With vdW-DF-cx, we obtain for Sb1 Sc1 Se3 (R3m) a cell volume per atom of 24.9 Å³/atom. With r2SCAN+rVV10, we obtain for P4O6Se (P21/c) a bulk modulus K of 12 GPa. Calculations on ScMgNiGa2Al10 (P4mm) with PBEsol yield a cell volume per atom of 16.3 Å³/atom. With r2SCAN, we obtain for marcasite FeS2 (Pnnm) a total magnetic moment per atom of 0.00 μB/atom. With Boltzmann equation in r2SCAN, we obtain for Cd1 Mg2 O3 (P-3m1) a r2SCAN coherence fraction κC/(κP + κC) at room temperature of 4.00 %, a κph anisotropy ratio (max/min, 300 K, r2SCAN-BTE) of 1.46, a κ_lat along the lowest-conductivity axis (T = 300 K, BTE, r²SCAN) of 8.01 W/m-K, a mean relative phonon linewidth at room temperature (r2SCAN) of 1.9 % and a κl,avg (300 K, phonon BTE, r2SCAN) of 10.45 W/m-K. With r2SCAN+rVV10, we obtain for Er4 F21 I1 Na3 O3 Rb7 (R3) a modulus of rigidity of 23 GPa and a Young's modulus (Y) of 59 GPa. Calculations on Th3Ni3Sb4 (I-43d) with r2SCAN yield a calculated bandgap of 0.87 eV. With r2SCAN, we obtain for Al1 As2 B1 (I-42d) an enthalpy of formation of -0.22 eV atom⁻¹. With r2SCAN, we obtain for Al2 Ge2 Sr3 (Immm) an electron-phonon resistivity at 300 K of 63.8 uOhm cm. Calculations on a (11-20)-oriented surface of Re5 Ti2 W1 (R-3m) with r2SCAN yield an E_vac − EF of 4.88 eV. With r2SCAN, we obtain for ScAl6N7 (P63) a modulus of rigidity of 111 GPa and a Young's modulus (Y) of 280 GPa. Calculations on Bi2O3 (I-43m) with r2SCAN yield an electronic part of the relative permittivity (εel) of 7.57, a wavenumber of the softest optical phonon of -139 cm⁻¹ and a highest phonon frequency at Γ with the non-analytical term correction of 672 cm⁻¹. Calculations on B4 C3 Ti5 (Cmmm) with r2SCAN yield an electron-phonon resistivity at 300 K of 28.5 uOhm cm. With r2SCAN+rVV10, we obtain for Ca5 Te7 Y2 (I4/mmm) a modulus of rigidity of 29 GPa and a Young's modulus (Y) of 72 GPa. With r2SCAN, we obtain for LaTaO4 (lanthanum tantalate) (C2/c) a calculated bandgap of 4.64 eV. With r2SCAN, we obtain for Ge15 S8 Se28 Si3 (P222) (gap: own, wavelength: 589, thickness: 500) a calculated energy of the absorption threshold above the fundamental gap of 0.20 eV, a calculated Kane parameter Ep for the transition across the lowest direct bandgap of 0.04 eV, a n at 589 nm of 2.31 and a birefringence value (Δn) at λ = 589 nm of 0.402. Calculations on LaSn3NbW3O16 (P1) with r2SCAN yield a total magnetic moment per atom of 0.00 μB/atom. With Boltzmann equation in r2SCAN+rVV10, we obtain for Ag1 In5 Te8 (P-42m) a fractional contribution of intermode tunnelling to κph at room temperature from the phonon Boltzmann equation in r2SCAN of 4.59 %, a κph anisotropy ratio (max/min, 300 K, r2SCAN-BTE) of 2.06, a κ_lat along the lowest-conductivity axis (T = 300 K, BTE, r²SCAN) of 1.06 W/m-K, a ⟨Γ/ω⟩ (phonon BTE, r2SCAN, 300 K) of 1.69 % and a κl,avg (300 K, phonon BTE, r2SCAN) of 1.81 W/m-K. When it is measured, the thermal conductivity is 1.08 W/(m K) (polycrystal, 295 K, laser flash). With r2SCAN, we obtain for Ag2 As1 Li5 (P4/mmm) a density ρ of 4.42 g/cm3, an E_hull (compound itself excluded from the hull) of 105 meV/atom, an energy of cohesion of 2.45 eV atom⁻¹ and a density of states at the Fermi level of 0.18 per eV per atom. With r2SCAN, we obtain for β-tungsten monoboride (Cmcm) a modulus of rigidity of 209 GPa and a Young's modulus (Y) of 525 GPa. Experimentally, it has a Young's modulus of 608 GPa (β, orthorhombic Bf CrB-type). With r2SCAN+D3, we obtain for Al1 F6 N1 O1 Zn1 (P3) a bulk modulus K of 36 GPa. With r2SCAN, we obtain for Pd3 Se2 (R32) a product λ⟨ω²⟩ of EPC constant and mean square phonon frequency in r2SCAN, with any SOC correction of 75 meV² and an ω_log (r2SCAN, with any SOC correction) of 14.4 meV. With r2SCAN, we obtain for calcite-type aluminum orthoborate a highest zone-centre vibrational wavenumber excluding the longitudinal-optical (LO) shift of 1269 cm⁻¹, a frequency of the highest-intensity Raman-active mode above 50 cm⁻¹ of 938 cm⁻¹, a Raman efficiency of the most intense line above 50 cm⁻¹ of 16.7 10⁻⁹ per cm and steradian, a fraction of the total integrated Raman intensity in the strongest peak of 85 % and a total Raman efficiency S_tot for shifts above 50 cm⁻¹ without LO lines of 19.7 10⁻⁹ per cm and steradian. Calculations on Al1 B2 Mo1 W1 (Cmcm) (spin-orbit: if heavy) with Ziman's formula (on r2SCAN's electron-phonon coupling, with PBEsol's spin-orbit correction) yield a phonon-limited TCR at room temperature (r2SCAN, including any SOC correction) of 0.442 % per K.